First-principles data

inverse spinel MgFe2O4 in Imma by r2SCAN+U => bulk modulus 184 GPa [experiment: MgFe2O4 (alloy, Fd-3m): bulk modulus = 176.3 GPa (ultrasonics at 300 MPa)]
chalcopyrite CuAlS2 in I-42d by r2SCAN0 => elastic constant C33 121 GPa, elastic constant C44 52.3 GPa, elastic constant C66 51.2 GPa
rock-salt SnTe in Fm-3m by HSE06 (remark: of the electrons alone, at long wavelengths) => refractive index 6.62, birefringence 0.000 [experiment: refractive index = 6.5 (at 1000 nm, 298 K)]
β-Na2S2 in P63/mmc by r2SCANh => theoretical least direct gap 2.28 eV
chalcopyrite AgGaSe2 by vdW-DF-cx => volume 24.6 Å³ per atom [experiment: volume = 24.26 Å³/atom (diffraction)]
Na2Be4(B2O5)(BO3)2 in P1 by r2SCANh => lattice constant a 8.812 Å, lattice constant b 12.708 Å, lattice constant c 15.189 Å, cell angle α 90.00 degrees, cell angle β 89.98 degrees, cell angle γ 69.63 degrees
CsCl-type LuPd by LDA => energy of formation -0.93 eV per atom
scheelite-type KIO4 by GGA-PBE => volume 18.7 Å³ per atom [experiment: volume = 17.49 Å³/atom (diffraction)]
B2 YMg in Pm-3m by rev-vdW-DF2 => lattice constant a 3.776 Å [experiment: a = 3.8 Å (cubic, phase in as-cast multiphase Mg-Ca-Mn-Zr-Y alloy, XRD)]
PdTe2 in P-3m1 by HSEsol => lattice constant a 4.028 Å, lattice constant c 5.022 Å [experiment: a = 4.03, c = 5.12 Å]
orthorhombic BiSeI in Pnma, using the r2SCAN-rVV10 relaxed structure by LC-ωPBE => theoretical least direct gap 6.48 eV [experiment: BiSeI (Pnma): smallest direct gap = 1.39 eV (film, room-temperature photoluminescence peak)]
monoclinic TeCl4 in C2/c by BEEF-vdW => lattice constant a 17.618 Å, lattice constant b 10.779 Å, lattice constant c 15.730 Å, cell angle β 116.84 degrees
triclinic K2Mo2O7 in P-1 by r2SCANh => lattice constant a 6.969 Å, lattice constant b 7.229 Å, lattice constant c 7.548 Å, cell angle α 82.12 degrees, cell angle β 68.36 degrees, cell angle γ 85.73 degrees
zincblende BP in F-43m by r2SCANh (remark: without LO-TO splitting) => top optical phonon 833 cm⁻¹ [experiment: highest zone-centre phonon = 794 cm⁻¹ (zinc blende, 300 K, Raman scattering)]
β-Ga2O3 in C2/m by RPBE => electronic permittivity 4.25 [experiment: electronic permittivity = 3.7 (square of refractive index)]
cubic Heusler Ni2MnGa by BLYP => spin moment of Ni 0.36 μB, spin moment of Mn 3.37 μB [experiment: ordered moment = 0.24 μB (L2_1, for Ni, extrapolated to 0 K by fit, polarised neutron scattering), ordered moment = 3.84 μB (L2_1 austenite, for Mn, neutron diffraction)]
cubic Bi4Ge3O12 in I-43d by vdW-DF-cx => theoretical least direct gap 3.66 eV [experiment: band gap = 4.1 eV (eulytite, 298 K, approximate)]
hexagonal ReB2 in P6_3/mmc by r2SCAN+rVV10 => longitudinal speed of sound 7.68 km/s, transverse speed of sound 4.81 km/s, Debye temperature 753 K [experiment: Debye temperature = 738 K (polycrystal, 300 K, from elastic constants, resonant ultrasound spectroscopy)]
cubic Na2S by HSE06+D3 => volume 21.4 Å³ per atom [experiment: volume = 23.39 Å³/atom (diffraction)]
rhombohedral Bi2Te3 in R-3m by PBE0 (remark: without LO-TO splitting) => top optical phonon 150 cm⁻¹ [experiment: highest zone-centre phonon = 134 cm⁻¹ (single crystal, 298 K, A1g Raman mode, bulk, Raman spectroscopy)]
triclinic Tl4Ta2S11 in P-1, using the r2SCAN-rVV10 relaxed structure by HISS => theoretical least direct gap 2.52 eV
orthorhombic Cs2Ba3(P2O7)2 in P2_12_12_1 by r2SCAN0 => theoretical least direct gap 7.72 eV
cubic Bi12GeO20 in I23 by GGA-PBEsol => bulk modulus 61 GPa [experiment: bulk modulus = 63.3 GPa]
TaMn2 Laves phase by optB86b-vdW => energy of formation -0.27 eV per atom [experiment: formation enthalpy = -43 kJ/mol, or -0.15 eV per atom (give or take 0.026, by direct synthesis calorimetry)]
Nd4InSbS9 in P43212, on the r2SCAN structure by PBE0 (remark: 4f levels left out) => theoretical least direct gap 3.81 eV
cubic Hf3N4 by PBE0 => isotropic shear modulus 131 GPa, isotropic Young's modulus 329 GPa, isotropic Poisson's ratio 0.258, elastic constant C11 425 GPa, elastic constant C12 129 GPa, elastic constant C13 129 GPa
orthorhombic Ca2CuO3 in Immm by r²SCAN => bulk modulus 126 GPa
cubic Rb in Im-3m by LAK => volume 90.2 Å³ per atom [experiment: volume = 87.10 Å³/atom (5 K, diffraction)]
rock-salt CaTe in Fm-3m by optB88-vdW => energy of formation -1.77 eV per atom [experiment: formation enthalpy = -65 kcal/mol (NaCl type, 298 K)]
NaCl, geometry optimized with r2SCAN by B3LYP => theoretical band gap 6.87 eV [experiment: band gap = 8.5 eV (rock-salt, approximate)]
T′-Nd2CuO4 in I4/mmm by HSE06+D3 (remark: 4f levels left out) => theoretical least direct gap 2.80 eV
layered perovskite Sr2RuO4 by LAK => bulk modulus 142 GPa